WCu$_{4}$ in I4/m
functional: DFT (PBEsol)
remark: without LO-TO splitting
highest Γ-point phonon frequency: 250 cm^-1

ScRuGa in Imma
functional: DFT (PBEsol)
bulk modulus: 151 GPa

InCl in P6$_{3}$/mmc
functional: WC
volume: 37.6 Å³ per atom
lab value: InCl (P213): volume 29.56 Å³/atom (diffraction)

ScMo$_{5}$ in C2/m, (001) in-plane biaxial strain of +1.5%, no out-of-plane cell relaxation
functional: hybrid DFT (HSE06)
theoretical bandgap energy: 0.00 eV

K$_{2}$YBiSe$_{3}$S in Pm
functional: DFT (PBEsol)
hole effective mass (harmonic mean over directions): 0.892 mₑ
G$_{H}$: 23.52 GPa
Young's modulus E in the Hill approximation: 58.69 GPa
max. Γ phonon freq. (computed cell): 229.4 cm^-1
mixing energy relative to K$_{2}$YBiS$_{4}$ and K$_{2}$YBiSe$_{4}$ in the P2/m structure: 1.148 meV/atom
Poisson's ratio (Hill): 0.248

La2YO3 in P-3m1, -2.4% biaxial strain in the (0001) plane
functional: DFT (LDA)
electronic density of states near the Fermi level (within about 0.2 eV): 0.436 states/eV per atom
strain energy per atom: 10.96 meV/atom
average in-plane stress (σ$_{xx}$ + σ$_{yy}$)/2 (tensile > 0): -4.770 GPa

W$_{3}$VCN in Imm2, biaxially strained by -3% in the (010) plane
functional: hybrid DFT (HSE06)
electronic density of states near the Fermi level (within about 0.2 eV): 0.260 states/eV per atom
strain energy per atom: 57.99 meV/atom
average in-plane stress (σ$_{xx}$ + σ$_{yy}$)/2 (tensile > 0): -28.47 GPa

ScNi4Al in Cmmm
functional: MACE-MPA-0 (machine-learned potential)
G$_{H}$: 69.33 GPa
Young's modulus E in the Hill approximation: 179.7 GPa
Poisson's ratio (Hill): 0.296
longitudinal sound velocity v$_{l}$ (polycrystalline): 6.125 km/s
transverse sound velocity v$_{t}$ of the polycrystalline aggregate: 3.296 km/s
Debye temperature from elastic wave velocities: 462.4 K

IrCoGeSi in Pmn21, on the lattice of IrPdGeSi
functional: HISS+SOC
theoretical bandgap energy: 0.00 eV

NaCrTiS4 in Cm, at 10 GPa
functional: LAK
largest single-site spin moment (m$_{max}$): 2.871 Bohr magnetons

ordered CdSe$_{0.6}$Te$_{0.4}$ in R3m
functional: DFT (PBEsol)
lowest optical phonon frequency at Γ (imaginary shown as negative): 20.83 cm^-1

LaCoNiAs$_{2}$ in I$\bar{4}$m2, -1% axial strain in the [001] direction
functional: rMS-RPBEl
remark: doubtful: it relaxed to a cell whose proportions differ from the given one's by over 8%
total magnetic moment per atom: 0.34 Bohr magnetons per atom

IrSnTe in P2$_{1}$/c, biaxially strained by -4.5% in the (001) plane
functional: DFT (PBEsol)
lowest optical phonon frequency at Γ (imaginary shown as negative): 67.04 cm^-1

TiSnPt2S7Te in Cm
functional: DFT (PBEsol)
ΔH$_{f}$: -0.61 eV atom⁻¹

LaAu$_{4}$ZnIn in I$\bar{4}$m2
functional: GAM
electronic density of states near the Fermi level (within about 0.2 eV): 0.473 states/eV per atom

TaNbSi$_{3}$C$_{5}$ in P3m1, under an applied pressure of 3 GPa
functional: hybrid DFT (HSE06)
volume: 11.7 Å³ per atom

Cd$_{4}$SnSe$_{5}$ in I4/mmm
functional: rev-vdW-DF2
electronic density of states near the Fermi level (within about 0.2 eV): 0.190 states/eV per atom

MgY$_{3}$S in Pm$\bar{3}$m
functional: SCAN+rVV10
volume: 28.4 Å³ per atom

VBiO5 in C2/c, +0.75% biaxial strain in the (001) plane
functional: DFT (PBEsol)
remark: doubtful
⟨ε$_{∞}$⟩: 5.106
directionally averaged long-wavelength refractive index: 2.260

Ir$_{7}$Ga in Fm$\bar{3}$m
functional: DFT (PBEsol)
bulk modulus: 350 GPa

Ti$_{6}$CN$_{5}$ in P$\bar{3}$1m
functional: DFT (PBEsol)
theoretical bandgap energy: 0.00 eV

LuZr$_{3}$ in P4/mmm
functional: hybrid DFT (HSE06)
theoretical bandgap energy: 0.00 eV

TiTeH$_{2}$ in R$\bar{3}$m
functional: rVV10
lowest optical phonon frequency at Γ (imaginary shown as negative): 46.78 cm^-1

wurtzite BeO, [11$\bar{2}$0], [0001] shear strain component = +5.4%
functional: r2SCAN+rVV10
strain energy per atom: 9.132 meV/atom
shear stress τ: 7.874 GPa